HISS gives the (1 0 0) face of SnAuAs (C2, No. 5) (13.3 Å film) a calculated band gap of 0.0 eV.
BEEF-vdW predicts that ordered Hf0.5Ti0.5NbGe (Fmm2, No. 42) has a calculated band gap of 0.0 eV.
PBEsol gives a (100) film of NbNiAs (about 9 Å thick, with Ge for the outermost As) a calculated band gap of 0.0 eV.
SCAN+rVV10 predicts that the (010) surface of SnGeBi2Se5 (Cm) (8.7 Å film) has a calculated band gap of 0.4 eV.
r2SCAN+SOC predicts that the (11-20) face of BiYLaTe (R3m, No. 160) (4.5 Å film) has a calculated band gap of 0.0 eV.
HSE06 predicts that the (1 1 0) face of AgPd2Hf (P4/mmm, No. 123) (4.8 Å film) has a calculated band gap of 0.0 eV.
HSE06 predicts that the (1 0 0) face of GaSc (Cmcm, No. 63) (15.8 Å film) has a calculated band gap of 0.0 eV.
r2SCAN+SOC predicts that the (1 1 0) face of Ru5NbTi4 (P4/mmm, No. 123) (4.3 Å film) has a calculated band gap of 0.0 eV.
HSE12s predicts that the (0 1 0) face of Sc2Te3 (P21/m, No. 11) (10.1 Å film) has a calculated band gap of 1.4 eV.
r2SCAN gives the (1 1 0) face of ordered Rb0.2K0.8F (C2/m, No. 12) (10.8 Å film) a calculated band gap of 5.1 eV.
mBEEF predicts that a two-dimensional structure of TiTe2 (R-3m, No. 166) (2 layers) has a calculated band gap of 0.0 eV. In experiments on bulk TiTe2 (P-3m1), the band gap is 0 eV (metallic, no gap).
PBE0@PBE gives the (1 0 0) face of SnHfSr2O6 (I4/m, No. 87) (5.7 Å film) a calculated band gap of 5.3 eV.
HSE06 gives the (1 0 1) face of CuAg4 (P4/nmm, No. 129) (11.3 Å film) a calculated band gap of 0.0 eV.
HSE06 gives TaNbCr3Ni (P2/m) a calculated band gap of 0.0 eV.
PBEsol gives Si2Ge (P43212, No. 96) a calculated band gap of 0.9 eV.
PBEsol gives the (10-10) surface of Hf6ZrTi2 (P6/mmm) (8.4 Å film) a calculated band gap of 0.0 eV.
GAM predicts that the (0 1 0) face of LiNaTe (Pnma, No. 62) (4.6 Å film) has a calculated band gap of 1.7 eV.
HSE06+D3(BJ) gives ordered InSbTe0.5S2.5 (Cm, No. 8) a calculated band gap of 1.1 eV.
LDA predicts that a sheet of Hf2TiS4Se2 (C2/m) (1 layer) has a calculated band gap of 0.2 eV.
HISS gives the (10-10) surface of Mg3RhCu2In3 (P-62m) (13.1 Å film) a calculated band gap of 0.0 eV.
GAM gives the (1 1 0) face of Al3PdCo2 (P4/mmm, No. 123) (4.0 Å film) a calculated band gap of 0.0 eV.
vdW-DF-C09 predicts that Zn2CaCs2Se2S2 (C2/m, No. 12) has a calculated band gap of 2.3 eV.
LDA gives the (010) surface of Pd5Te (Cmmm) (11.5 Å film) a calculated band gap of 0.0 eV. Experimentally, bulk Pd5Te (phase not stated) has a band gap of 0 eV (a metal, no gap).
HSE06 gives the (11-20) face of WHfN (P3m1, No. 156) (7.8 Å film) a calculated band gap of 0.0 eV.
HSE06 gives the (1 0 1) face of AgNi2La2 (P4/mbm, No. 127) (8.5 Å film) a calculated band gap of 0.0 eV.
HSE06 predicts that FeSmO3 (Pnma, No. 62) (remark: doubtful) has a calculated band gap of 0.9 eV. Experiment gives FeSmO3 (Pnma) an optical gap of 2.06 eV.
HSE06 predicts that the (0001) surface of Au2Sb (P63/mmc) (8.6 Å film) has a calculated band gap of 0.0 eV.
HSEsol gives Zn2PtPd3 (P4/mmm, No. 123) a calculated band gap of 0.0 eV.
HISS predicts that the (100) surface of YNbSn (P4/nmm) (6.2 Å film) has a calculated band gap of 0.0 eV.
HSEsol gives the (1 1 0) face of Heusler AlTiZr2 (4.8 Å film) a calculated band gap of 0.0 eV.
HSE03 predicts that the (100) surface of CoSe2 (C2/m) (8.8 Å film) has a calculated band gap of 0.0 eV. In experiments on bulk CoSe2 (Pa-3), the band gap is 0 eV (a metal, no gap).
HISS predicts that the (010) surface of Si (P21/m) (11.5 Å film, hydrogen-capped) has a calculated band gap of 2.3 eV. In experiments on bulk Si (cubic, Fd-3m), the band gap is 1.11 eV.